First-principles data

Task: estimate the MACE-MPA-0 (machine-learned potential) result for CoAgAl2 in P4/mmm (+2% uniaxial strain along [001], other dimensions held).
Answer: lowest optical phonon frequency at Γ (imaginary shown as negative) 73.79 cm^-1

Q: What does optB88-vdW give for In2NP in P3m1?
A: The lowest optical phonon frequency at Γ (imaginary shown as negative) is 59.83 cm^-1.

Task: estimate the PET-MAD-S 1.6 (machine-learned potential) result for TiHfSiN in R3m.
Answer: lowest optical phonon frequency at Γ (imaginary shown as negative) 155.7 cm^-1

Task: estimate the PBE+D3(BJ) result for rhombohedral WS2 (+3.6% shear strain between [1-100] and [0001]).
Answer: lowest optical phonon frequency at Γ (imaginary shown as negative) 294.5 cm^-1

Q: What does DFT (LDA) give for Mg3PAs in Pmm2?
A: The lowest optical phonon frequency at Γ (imaginary shown as negative) is 105.4 cm^-1.

Task: estimate the DFT (PBE) result for a nanosheet of WSeTe.
Answer: lowest optical phonon frequency at Γ (imaginary shown as negative) 136.4 cm^-1

Task: estimate the DFT (PBE) result for Cs2CuAsBr6 in Fm-3m.
Answer: lowest optical phonon frequency at Γ (imaginary shown as negative) -35.97 cm^-1

Q: What does DFT (PBE) give for Be2Cd2SeTe3 in R3m?
A: The lowest optical phonon frequency at Γ (imaginary shown as negative) is 29.62 cm^-1.

Task: estimate the DFT (PBEsol) result for GaAlN2 in P3m1 (-1.5% biaxial strain in the (0001) plane).
Answer: lowest optical phonon frequency at Γ (imaginary shown as negative) 82.75 cm^-1, mean clamped-ion dielectric constant 5.124, directionally averaged long-wavelength refractive index 2.264 and optical birefringence (extraordinary minus ordinary) 0.055
Experimentally, Al0.5Ga0.5N (alloy, P63mc) has an electronic permittivity of 4.4 (film, in the basal plane, infrared ellipsometry).

Task: estimate the DFT (PBE) result for TaRu2Co in P4/mmm.
Answer: lowest optical phonon frequency at Γ (imaginary shown as negative) 119.1 cm^-1

Task: estimate the DFT (r2SCAN) result for Y2GeSiO7 in Cm.
Answer: lowest optical phonon frequency at Γ (imaginary shown as negative) 102.8 cm^-1

Task: estimate the vdW-DF-cx result for 2H delafossite CuInO2 (+2.4% shear strain between [11-20] and [0001]).
Answer: lowest optical phonon frequency at Γ (imaginary shown as negative) 34.85 cm^-1

Q: What does optB86b-vdW give for 1T-NbTe2 in P-3m1?
A: The lowest optical phonon frequency at Γ (imaginary shown as negative) is 108.5 cm^-1.

Q: What does PBE+D3(BJ) give for ordered LaCl1.5I1.5 in Amm2 (-0.75% uniaxial strain along [100])?
A: The lowest optical phonon frequency at Γ (imaginary shown as negative) is 54.87 cm^-1 and the mean clamped-ion dielectric constant is 5.103.

Q: What does PET-OMAD-S (machine-learned potential) give for LiPd2Cu in Fm-3m?
A: The lowest optical phonon frequency at Γ (imaginary shown as negative) is 144.1 cm^-1.

Task: estimate the DFT (PBE) result for HfGeO4 in P21/m.
Answer: lowest optical phonon frequency at Γ (imaginary shown as negative) 36.19 cm^-1, mean clamped-ion dielectric constant 4.301 and directionally averaged long-wavelength refractive index 2.074